When NbGa (#62) is calculated with HISS, the bulk modulus B is 181 GPa.

We ran PET-OMat-S (machine-learned potential) on Y2Mn2Ga2Ge (#12) and found that its bulk modulus B is 75 GPa.

We ran DFT-HSE06 on RbTlSc2Se4 (P-6m2) and found that its bulk modulus B is 44 GPa.

We ran DFT-PBEsol on Ti3Pt2NiGe3 (P3m1) and found that its bulk modulus B is 163 GPa.

We ran EAM (force field) on Au5Ni4 (#12) and found that its bulk modulus B is 145 GPa.

When V5Mo (P-3m1) is calculated with DFT-r2SCAN, the bulk modulus B is 206 GPa.

We ran MACE-MPA-0 (machine-learned potential) on Fe7InAl4 (#164) and found that its bulk modulus B is 146 GPa.

When HfTaGe (I4/mmm) is calculated with HSE12s, the bulk modulus B is 171 GPa.

We ran PET-OMat-S (machine-learned potential) on VCuGa2 (P4/mmm) and found that its bulk modulus B is 130 GPa.

We ran PET-MAD-S 1.6 (machine-learned potential) on Nb4Ru5Ag (C2/m) and found that its bulk modulus B is 194 GPa.

We ran DFT-r2SCAN on K2ZnCoH6 (#164) and found that its bulk modulus B is 31 GPa.

When Al5N2As2Sb (#160) is calculated with PET-OMAD-S (machine-learned potential), the bulk modulus B is 77 GPa.

When V2CrMn3 (#166) is calculated with PET-OMat-S (machine-learned potential), the bulk modulus B is 213 GPa.

When SrHgS2O8 (#148) is calculated with SevenNet-l3i5 (machine-learned potential), the bulk modulus B is 50 GPa.

When MgBe3S3Se (#25) (on the lattice of CdBe3S3Se) is calculated with DFT-PBEsol, the bulk modulus B is 73 GPa.

We ran DFT-PBEsol on CsCdCO3F (P-6m2) and found that its bulk modulus B is 60 GPa.

When In2B2Al3P7 (#160) is calculated with GFN1-xTB (tight binding), the bulk modulus B is 85 GPa.

We ran DFT-r2SCAN on AuAg2Sn4 (#12) and found that its bulk modulus B is 69 GPa.

When Fe4Ni3Mn (#47) is calculated with PET-OMat-S (machine-learned potential), the bulk modulus B is 111 GPa.

When In5AlAs4Sb2 (#25) is calculated with PET-OMat-S (machine-learned potential), the bulk modulus B is 46 GPa.

We ran MACE-MPA-0 (machine-learned potential) on Pd3Sb2 (Ibam) and found that its bulk modulus B is 100 GPa.

When NbRuMo4 (#65) is calculated with DFT-PBEsol, the bulk modulus B is 267 GPa.

We ran DFT-PBEsol on Pt3Ni3Cd2 (#47) and found that its bulk modulus B is 195 GPa.

We ran SevenNet-0 (machine-learned potential) on NaSc2BiO6 (#146) and found that its bulk modulus B is 110 GPa.

We ran PET-OMAD-S (machine-learned potential) on Ta5NbC3 (#157) and found that its bulk modulus B is 223 GPa.

When α-tin is calculated with DFT-r2SCAN, the bulk modulus B is 43 GPa. In experiments on it, the bulk modulus is 43 GPa (diamond cubic (alpha)).

When SrAgBi (#187) is calculated with DFT-r2SCAN, the bulk modulus B is 41 GPa.

We ran MEAM (force field) on CrFe3 (#166) and found that its bulk modulus B is 183 GPa.

When LiZrCoSi (#216) is calculated with DFT-r2SCAN, the bulk modulus B is 152 GPa.

We ran optPBE-vdW on ZrFeCoGa (#216) and found that its bulk modulus B is 170 GPa.

When BaPt2Si (#59) is calculated with MACE-MPA-0 (machine-learned potential), the bulk modulus B is 81 GPa.

We ran PET-OMat-S (machine-learned potential) on Y4Pd2ZnGa (R-3m) (on the lattice of Y4Cu2ZnGa) and found that its bulk modulus B is 78 GPa.